Simulation summary

Within HSE06+D3(BJ), C12H10P2Te2 (space group P1) (pressurized to 2 GPa) is found to have a computed bandgap energy of 1.20 eV.
Within B3LYP, corundum-type Mg4Ta2O9 (+1.5% biaxial strain in (0001), no Poisson relaxation) is found to have a computed bandgap energy of 6.14 eV.
HfVO4 (space group P-421m) (lattice fixed to that of HfNbO4) was studied in PBEsol+DMFT, where its computed bandgap energy equals 0.00 eV.
Within LDA, SnC2O4 (space group C2/c) (-1.5% biaxial strain in the (001) plane) is found to have a computed bandgap energy of 2.35 eV.
Within r2SCAN+D3(BJ), Ce2GeCl2 (space group P-3m1) (pressurized to 6 GPa) is found to have a computed bandgap energy of 0.00 eV.
Within HSE06, Cr3Ge (space group Fm-3m) (biaxially strained by +1% in the (111) plane) is found to have a computed bandgap energy of 0.00 eV. Measurements on unstrained Cr3Ge (A15, Pm-3n) find a band gap of 0 eV (a metal, no gap).
Within SOGGA, Ag2InCl5 (space group Cmcm) is found to have a computed bandgap energy of 1.10 eV.
Within HSE03, HfZr3SiC2 (space group Cmcm) is found to have a computed bandgap energy of 0.00 eV.
Within HSE06, VCoGe2 (space group P4/nmm) (biaxially strained by +1% in the (001) plane) is found to have a computed bandgap energy of 0.00 eV.
Within r2SCAN, V2Ir (space group I4/mmm) is found to have a computed bandgap energy of 0.00 eV. When V2Ir (phase not stated) is measured, the band gap is 0 eV (a metal, no gap).
Within r2SCAN, RuNi2Al3 (space group P-3m1) (+1.5% biaxial strain in (11-20), no Poisson relaxation) is found to have a computed bandgap energy of 0.00 eV.
Within SCAN+rVV10, TaSn2PtS8 (space group P2/m) (+1% biaxial strain in (001), no Poisson relaxation) is found to have a computed bandgap energy of 0.00 eV.
Within HSE06, SrCu2GeSe4 (space group I-42m) is found to have a computed bandgap energy of 1.01 eV.
O2BrF (space group Cc) was studied in PBEsol+D3, where its computed bandgap energy equals 1.98 eV.
chalcopyrite silver indium ditelluride was studied in HSE06, where its computed bandgap energy equals 0.99 eV. As measured, it has a band gap of 1.04 eV.
Ti2N2S (space group Cmc21) was studied in HISS, where its computed bandgap energy equals 2.49 eV.
Within HSE06, Ca4AgPd3Zn2 (space group C2) is found to have a computed bandgap energy of 0.00 eV.
Within mBEEF, Ir2InB (space group Cmcm) (under uniaxial strain of +1% in the [010] direction) is found to have a computed bandgap energy of 0.00 eV.
Within LDA, BiPTe2S4 (space group P1) (pressurized to 2 GPa) (remark: doubtful: the cells may differ in a second way, such as a distortion that only some of them made, so their differences needn't come from the stated change) is found to have a computed bandgap energy of 0.78 eV.
InAl2C (space group P63/mmc) (at 2 GPa) was studied in HSE06, where its computed bandgap energy equals 0.00 eV.
CO2 (space group Cmce) was studied in DD-r2SCANH, where its computed bandgap energy equals 11.82 eV.
Within HSEsol, Zr4Ta4TeSe3 (space group I4mm) is found to have a computed bandgap energy of 0.00 eV.
Within r2SCAN, Sn3Cd3SSe5 (space group P3m1) is found to have a computed bandgap energy of 0.63 eV.
Within HSE12s+SOC, LaAuZn (space group Pnma) is found to have a computed bandgap energy of 0.00 eV.